Pca2_1 Hf$_{0.5}$Zr$_{0.5}$O$_2$:Y with 6.25% Y on the cation sublattice and 1.56% compensating plus 3.12% uncompensated V_O on the O sublattice, stress-free, one quasi-random Hf15Zr15Y2O61 cell
functional: LDA
remark: not checked against measurements
cell parameter a: 5.206 Å
cell length b: 5.009 Å
unit-cell edge c: 5.026 Å

Sc-substituted wurtzite AlN (27.1% cation-site substitution), (0001) film at +1% biaxial strain, one quasi-random Al35Sc13N48 cell
functional: LDA
remark: not checked against measurements
cell parameter a: 3.243 Å
unit-cell edge c: 4.882 Å

wurtzite AlN with Li on 16.7% of the cation sites and P on 16.7% of the cation sites, stress-free, one quasi-random Al32Li8P8N48 cell
functional: r2SCAN+rVV10
remark: not checked against measurements
cell parameter a: 3.092 Å
unit-cell edge c: 4.920 Å

8-formula-unit perovskite SrTiO$_3$ cell containing 1 Mg and 2 Nb in place of Ti atoms, lowest arrangement found, stress-free, space group P1, pseudocubic axes a ≤ b ≤ c
functional: PBEsol
remark: not checked against measurements; its symmetry isn't settled
lattice parameter along the a axis: 3.906 Å
unit-cell dimension b: 3.907 Å
cell parameter along the c axis: 3.964 Å
formula-unit volume: 60.49 Å^3
average bond angle at the anions bridging octahedra: 169.1 deg

Lu-substituted wurtzite GaN (25% cation-site substitution), stress-free, one quasi-random Ga36Lu12N48 cell
functional: LDA
remark: not checked against measurements
cell parameter a: 3.283 Å
unit-cell edge c: 5.201 Å

layered hexagonal phase of AlN with a lutetium cation fraction of 25%, constrained to stay flat, stress-free, one quasi-random Al36Lu12N48 cell
functional: r2SCAN
remark: not checked against measurements
cell parameter a: 3.437 Å
unit-cell edge c: 4.388 Å

wurtzite ZnO with 2.08% uncompensated vacancies on the oxygen sublattice, stress-free, Zn48O47 cell
functional: r2SCAN
remark: not checked against measurements
cell parameter a: 3.225 Å
unit-cell edge c: 5.197 Å

O-doped layered hexagonal Al$_{0.75}$Sc$_{0.25}$N, held flat, with O on 6.25% of anion sites and 2.08% of cation sites vacant for compensation, stress-free, one quasi-random Al35Sc12N45O3 cell
functional: r2SCAN
remark: not checked against measurements
cell parameter a: 3.400 Å
unit-cell edge c: 4.244 Å

rock salt Ga0.75Sc0.25N with compensating vacancies on 4.17% of the cation sites and compensating vacancies on 4.17% of the N sites, stress-free, one quasi-random Ga34Sc12N46 cell
functional: r2SCAN+rVV10
cell parameter a: 4.323 Å

cubic intermetallic LiIrIn$_2$ (Fm-3m)
functional: PBEsol
unit-cell edge length a: 6.446 Å
measured: a = 6.464 Å (diffraction)

wurtzite AlN with 16.7% Be and 16.7% Hf on the cation sublattice, stress-free, one quasi-random Al32Be8Hf8N48 cell
functional: LDA
remark: not checked against measurements
cell parameter a: 3.147 Å
unit-cell edge c: 4.848 Å

La-substituted wurtzite AlN (8.33% cation-site substitution), (0001) film at -1% biaxial strain, one quasi-random Al44La4N48 cell
functional: LDA
remark: not checked against measurements
cell parameter a: 3.130 Å
unit-cell edge c: 5.073 Å

TiO$_2$ (structure type: anatase), (001) film clamped to the lattice of CaRuO3, space group I41/amd, the ideal anatase cell's axes a ≤ b
functional: LDA
remark: not checked against measurements
lattice parameter along the a axis: 3.772 Å
unit-cell dimension b: 3.772 Å
cell parameter along the c axis: 9.347 Å
formula-unit volume: 33.25 Å^3

wurtzite-type ZnO, (0001) film at 0% biaxial strain
functional: r2SCAN
remark: not checked against measurements
cell parameter a: 3.236 Å
unit-cell edge c: 5.213 Å

layered hexagonal phase of ZnO with a magnesium cation fraction of 58.3%, constrained to stay flat, stress-free, one quasi-random Mg28Zn20O48 cell
functional: PBEsol
remark: not checked against measurements
cell parameter a: 3.468 Å
unit-cell edge c: 4.284 Å

wurtzite GaN with Ca on 8.33% of the cation sites and Ge on 8.33% of the cation sites, stress-free, one quasi-random Ga40Ca4Ge4N48 cell
functional: LDA
remark: not checked against measurements
cell parameter a: 3.193 Å
unit-cell edge c: 5.194 Å

cubic intermetallic Li$_2$PdIn (F-43m)
functional: RPBE
unit-cell edge length a: 6.490 Å

AlN held in the flat h-BN-type structure with 33.3% cation substitution by scandium arranged as complete [0001] columns, stress-free, Al32Sc16N48 cell
functional: r2SCAN
cell parameter a: 3.424 Å
unit-cell edge c: 4.325 Å

Pca2₁ Hf$_{0.5}$Zr$_{0.5}$O$_2$ with 6.25% Sn on the cation sites, (111) film at 0% biaxial strain, one quasi-random Hf15Zr15Sn2O64 cell
functional: r2SCAN+rVV10
remark: not checked against measurements
cell parameter a: 5.257 Å
cell length b: 5.034 Å
unit-cell edge c: 5.062 Å

hexagonal intermetallic HfPtGa (P-62c)
functional: r2SCAN
unit-cell edge length a: 7.125 Å
unit-cell edge length c: 7.043 Å

layered hexagonal phase of Al$_{0.83}$Sc$_{0.17}$N with a gallium cation fraction of 16.7%, constrained to stay flat, stress-free, one quasi-random Al32Sc8Ga8N48 cell
functional: PBEsol
cell parameter a: 3.372 Å
unit-cell edge c: 4.283 Å

Pca21-phase ZrO$_2$ doped with 6.25% Al and 3.12% Si (cation-site basis) and containing 1.56% compensating O vacancies (O-site basis), stress-free, one quasi-random Zr29Al2SiO63 cell
functional: LDA
remark: not checked against measurements; the polar phase is strongly distorted
cell parameter a: 5.188 Å
cell length b: 4.973 Å
unit-cell edge c: 5.011 Å

BaAlGe (P-6m2)
functional: r2SCAN
remark: the lattice has imaginary phonons at 295 K in one or more functionals
unit-cell edge length a: 4.352 Å
unit-cell edge length c: 5.208 Å
measured: a = 4.351, c = 5.14 Å (experimental lattice constant quoted from Evans et al.)

tetragonal intermetallic CaPb (P4/mmm)
functional: PBEsol
remark: the lattice has imaginary phonons at 295 K in one or more functionals
unit-cell edge length a: 3.544 Å
unit-cell edge length c: 4.555 Å